Computed values

At the r2SCAN+U+rVV10 level, Fe₂I₈PbTl in P1 shows a computed electronic band gap of 1.14 eV.

At the r2SCAN meta-GGA level, Mo₄NbV₃ in P4/mmm shows an unscreened Drude plasma frequency ħω_p of 7.58 eV, an energy of the lowest plasmon mode of 11.25 eV, a plasmonic quality factor −ε1/ε2 at 633 nm of 0.04, a solar absorptance at zero transmittance of 32 %, a luminous transmittance of a 10 nm thick film of 14 % and a spectral width of the hyperbolic regime of 0.00 eV.

At the r2SCAN+rVV10 level, As₂GaK₂Rb in Ibam shows an energy above the convex hull of 22 meV atom⁻¹, an energy of cohesion of 2.54 eV/atom and a crystallographic density Dx of 3.29 g/cm³.

According to r2SCAN meta-GGA, recoil-free γ-ray resonance absorption by iridium-193 in CoIrSn₄ in P4/mmm has a chemical isomer shift of Ir relative to iridium metal of -0.15 mm/s.

According to r2SCAN meta-GGA, B₄MnSm in Pbam has an average volume per atom of 10.2 A^3/atom. In experiments on it, the volume is 10.02 Å³/atom (diffraction).

According to r2SCAN meta-GGA, Al₂CaGa₂Ir in Pmma has an average Ca Bader charge of 1.36 e, an average Ir Bader charge of -3.62 e, an average Ga Bader charge of -0.28 e and an average Al Bader charge of 1.41 e.

According to r2SCAN+rVV10, C₆H₁₆Br₄N₂Pb in P2₁/c has an average volume of nitrogen atoms by Bader partitioning of 12.8 Å^3, an average volume of hydrogen atoms by Bader partitioning of 5.6 Å^3, an average volume of lead atoms by Bader partitioning of 24.7 Å^3, an average volume of carbon atoms by Bader partitioning of 10.5 Å^3 and an average volume of bromine atoms by Bader partitioning of 41.9 Å^3.

According to r2SCAN+rVV10, At₆Cs₂LuNa in Fm3̄m has an electric field gradient (EFG) Vzz at cesium nuclei of 0.00 ×10²¹ V/m², an electric field gradient (EFG) Vzz at sodium nuclei of 0.00 ×10²¹ V/m², an electric field gradient (EFG) Vzz at lutetium nuclei of 0.00 ×10²¹ V/m², an electric field gradient (EFG) Vzz at astatine nuclei of 36.9 ×10²¹ V/m² and an electric field gradient asymmetry η at the astatine nucleus of 0.00.